First-principles data

Q: What does LDA give for Cu4SbAs (P4mm) (+2% uniaxial strain along [100])?
A: The mean density of states in a window of roughly ±0.2 eV centred on EF is 0.320 states/eV per atom.

Task: estimate the PBEsol result for VFe5Co4 (P4/mmm) (remark: doubtful).
Answer: mean density of states in a window of roughly ±0.2 eV centred on EF 0.915 states/eV per atom, spin polarisation in the vicinity of the Fermi level -49.63 % and largest on-site spin moment 2.657 μB

Q: What does LDA give for NbWS2Te2 (P-6m2)?
A: The mean density of states in a window of roughly ±0.2 eV centred on EF is 0.655 states/eV per atom.

When La2TiCoO6 (P21/c) at ambient pressure is measured, the ordered moment is 2.88 μB (for Co, 1.5 K, neutron powder diffraction).
Q: What does PBEsol+U give for La2TiCoO6 (Fm-3m) (at 16 gigapascals)?
A: The mean density of states in a window of roughly ±0.2 eV centred on EF is 0.402 states/eV per atom, the spin polarisation in the vicinity of the Fermi level is -99.83 % and the largest on-site spin moment is 2.685 μB.